Simulation summary

[r2SCAN+rVV10] brucite (magnesium hydroxide): mean atomic volume = 7.8 Å³ per atom [measured: volume = 8.20 Å³/atom (diffraction)]
[r²SCAN] NbMo3B5 [Cmcm]: mean atomic volume = 9.9 Å³ per atom
[HSE] Lu2PaNbO8 [I-4]: mean atomic volume = 12.4 Å³ per atom
[HSE] CaAlSnN3 [No. 9]: mean atomic volume = 14.0 Å³ per atom
[r2SCAN+rVV10] Al6O [P3m1]: mean atomic volume = 14.3 Å³ per atom
[r²SCAN] BiTcO5 [No. 2]: mean atomic volume = 16.8 Å³ per atom
[r²SCAN] Cu28SiO4 [P-43m]: mean atomic volume = 11.9 Å³ per atom
[r²SCAN] manganese mononitride [No. 139]: mean atomic volume = 11.1 Å³ per atom